Computed values

Q: What does HSE06 hybrid DFT give for monoclinic HPbOI (space group C2/m, no. 12)?
A: The theoretical band gap is 3.01 eV.

Q: What does HSE12 give for tetragonal Hg2Cd3Se5 (space group I-4m2, no. 119) (under uniaxial strain of +2% in the [100] direction, other dimensions fixed)?
A: The theoretical band gap is 0.92 eV.

Q: What does HSE06 hybrid DFT give for tetragonal GaW2Si3 (space group P4mm, no. 99)?
A: The theoretical band gap is 0.00 eV.

Q: What does HSE06 hybrid DFT give for CaWO4 (space group I41/a) (at 12 GPa)?
A: The theoretical band gap is 5.76 eV.

Task: estimate the r2SCAN+rVV10 result for orthorhombic Al5Re (space group Amm2, no. 38).
Answer: theoretical band gap 0.00 eV

Task: estimate the HSE06 hybrid DFT result for tetragonal AlBAs2 (space group P-4m2, no. 115).
Answer: theoretical band gap 1.31 eV

Q: What does HSE06 hybrid DFT give for rhombohedral MgTe (space group R3m, no. 160)?
A: The theoretical band gap is 3.30 eV.
In experiments on MgTe (F-43m), the band gap is 3.5 eV (quoted in the Experimental column of Table 1).

Task: estimate the HSE06 hybrid DFT result for orthorhombic AlGa3InSb5 (space group Imm2, no. 44).
Answer: theoretical band gap 0.80 eV

Q: What does GLLB-SC give for rhombohedral LiH (space group R3m, no. 160)?
A: The theoretical band gap is 6.41 eV.

Task: estimate the HSE06 hybrid DFT result for tetragonal Pd2Ti3Hf (space group P4mm, no. 99).
Answer: theoretical band gap 0.00 eV

Q: What does HSE06 hybrid DFT give for Co2Fe (space group C2/c)?
A: The theoretical band gap is 0.00 eV.

Task: estimate the HSE06 hybrid DFT result for monoclinic Y2NBr3 (space group C2/m, no. 12).
Answer: theoretical band gap 2.96 eV